Sn2SSe [Amm2], -3% biaxial strain in the (001) plane; LDA (remark: doubtful); calculated VBM–CBM gap 0.00 eV
Ag3Ni3Sn2 [P-4m2]; LDA; formation energy 0.00 eV/atom
tetragonal BaTiO<sub>3</sub> [P4mm], +2% (001) biaxial strain, out-of-plane dimension fixed; PBEsol (remark: without LO-TO splitting); ω<sub>max</sub>(Γ) 511 cm⁻¹ [observed: unstrained BaTiO3 (P4mm): highest zone-centre phonon 515 cm⁻¹ (single crystal, Raman)]
trigonal CoPt<sub>3</sub>Cu<sub>2</sub> [P3m1], (11-20) in-plane biaxial strain of -1.5%; revPBE; calculated VBM–CBM gap 0.00 eV
rhombohedral BaAl<sub>2</sub>TiO<sub>6</sub> [R32]; PBEsol+U; calculated minimum direct band gap 1.776 eV
strontium titanium molybdenum oxide Sr2TiMoO6 [I4/m], ε_biax = +1% in the (110) plane; PBEsol; N(E) within ~0.2 eV of E<sub>F</sub> 0.326 states/eV per atom; largest local magnetic moment (spin contribution) 0.000 Bohr magnetons; E<sub>strained</sub> − E<sub>unstrained</sub> 3.106 meV/atom; average in-plane stress (σ<sub>xx</sub> + σ<sub>yy</sub>)/2 (tensile > 0) 3.972 GPa
HfNb3N4 [R-3m]; PW91; N(E) within ~0.2 eV of E<sub>F</sub> 0.431 states/eV per atom
rhombohedral Nb<sub>3</sub>Ta<sub>3</sub>PtAl [R3], (0001) in-plane biaxial strain of +2.25%; r²SCAN; N(E) within ~0.2 eV of E<sub>F</sub> 1.198 states/eV per atom; E<sub>strained</sub> − E<sub>unstrained</sub> 15.36 meV/atom; average in-plane stress (σ<sub>xx</sub> + σ<sub>yy</sub>)/2 (tensile > 0) 6.297 GPa
tetragonal ZrMoN<sub>2</sub> [P4/mmm]; PW91 (remark: doubtful: it includes the strain energy of another functional's geometry); formation energy -0.94 eV/atom
orthorhombic Ga<sub>4</sub>As<sub>3</sub>Bi [Pmm2]; r²SCAN; lowest optical phonon frequency at Γ (imaginary shown as negative) 46.36 cm⁻¹
B2 IrAl [Pm-3m]; PBEsol; volumetric mass density 13.57 g/cm³; mean nearest-neighbor separation 2.593 angstrom; a 2.994 angstrom; mean distance d<sub>avg</sub> of the 8 nearest atoms from the Ir site 2.593 angstrom [observed: density 13.709 g/cm³ (X-ray), a = 2.988 Å (polycrystal, X-ray diffraction)]
LaBi2FeO6 [R3], at 5 GPa; PET-OMat-S (machine-learned potential); cell volume per atom 14.6 Å³ per atom
NiPt [P-6m2]; r²SCAN; N(E) within ~0.2 eV of E<sub>F</sub> 1.142 states/eV per atom; spin polarization near the Fermi level -70.64 %; largest local magnetic moment (spin contribution) 0.914 Bohr magnetons [observed: Ni0.5Pt0.5 (alloy, Fm-3m): ordered moment 0.28 μB (for Ni, magnetic diffuse neutron scattering)]
trigonal Cd<sub>2</sub>Zn<sub>2</sub>S<sub>3</sub>Te [P3m1]; PBE; cell volume per atom 25.3 Å³ per atom
orthorhombic CdHgZnSe<sub>3</sub> [Imm2]; Stillinger-Weber (force field); cell volume per atom 26.1 Å³ per atom
Fe2O3 [R-3c], -0.8% biaxial strain in the (0001) plane; PBEsol (remark: doubtful: the run may have ended in a false, metastable or unconverged electronic or spin state); a 4.691 angstrom [observed: unstrained Fe2O3 (hematite, R-3c): a = 5.035 Å (powder, natural sample, XRD Rietveld refinement)]
cubic VCoSi [F-43m], (001) in-plane biaxial strain of -3%; PBE; cell volume per atom 12.8 Å³ per atom [observed: unstrained VCoSi (Pnma): volume 12.23 Å³/atom (293 K, diffraction)]
monoclinic Mn<sub>6</sub>SbFeO<sub>12</sub> [Cm]; r²SCAN; magnetic moment per atom 1.45 μ_B/atom
rhombohedral LaBi<sub>2</sub>AlO<sub>6</sub> [R3]; MACE-MPA-0 (machine-learned potential); formation energy -2.26 eV/atom
ZB GaAs; r²SCAN; volumetric mass density 5.272 g/cm³; mean nearest-neighbor separation 2.455 angstrom; a 5.669 angstrom; mean distance d<sub>avg</sub> of the 4 nearest atoms from the As site 2.455 angstrom [observed: density 5.32 g/cm³ (cubic, 298 K), a = 5.65 Å (unstrained)]
rhombohedral Cu<sub>3</sub>TeS<sub>3</sub>Cl [R3m], (11-20) in-plane biaxial strain of -0.5%; PW91; effective mass of electrons 0.36 m0
trigonal Zr<sub>2</sub>GeSiO<sub>8</sub> [P3m1]; PBEsol; volumetric mass density 2.397 g/cm³; mean nearest-neighbor separation 1.763 angstrom; a 5.666 angstrom; lattice parameter c 10.25 angstrom; mean distance d<sub>avg</sub> of the 4 nearest atoms from the Zr site 1.922 angstrom
Ag [Fm-3m]; PBE; bulk modulus 91 GPa [observed: bulk modulus 101 GPa]
rhombohedral GeSi<sub>9</sub> [R3m]; GFN1-xTB (tight binding); cell volume per atom 22.2 Å³ per atom
NiAs-type MoN [P63/mmc], +0.75% biaxial strain in the (10-10) plane; PBE; cell volume per atom 10.2 Å³ per atom [observed: unstrained MoN (P63mc): volume 10.01 Å³/atom (diffraction)]
orthorhombic Pb<sub>2</sub>ZrNbO<sub>6</sub> [Pmm2]; r²SCAN; formation energy -2.42 eV/atom
monoclinic WMo<sub>2</sub> [C2/m], under +3.6% shear between [010] and [001]; rev-vdW-DF2; N(E) within ~0.2 eV of E<sub>F</sub> 0.567 states/eV per atom
tetragonal Ag<sub>6</sub>InSn [P4/mmm], (100) in-plane biaxial strain of +2%; PBE; E<sub>strained</sub> − E<sub>unstrained</sub> 1.567 meV/atom; average in-plane stress (σ<sub>xx</sub> + σ<sub>yy</sub>)/2 (tensile > 0) 0.824 GPa
cubic MnNi<sub>2</sub>P [Fm-3m]; MACE-MPA-0 (machine-learned potential); formation energy -0.17 eV/atom
willemite-II Si<sub>3</sub>N<sub>4</sub>, (111) in-plane biaxial strain of -1.5%; PBE; cell volume per atom 9.5 Å³ per atom [observed: unstrained Si3N4 (P63/m): volume 10.39 Å³/atom (200 K, diffraction)]
monoclinic Cs<sub>2</sub>HfS<sub>3</sub> [P2<sub>1</sub>/m], -1.5% strain applied along the [001] axis; HSE06@PBE; calculated VBM–CBM gap 2.54 eV
NbRu2IrO8 [Imm2], at 5 GPa; MACE-MPA-0 (machine-learned potential); cell volume per atom 11.1 Å³ per atom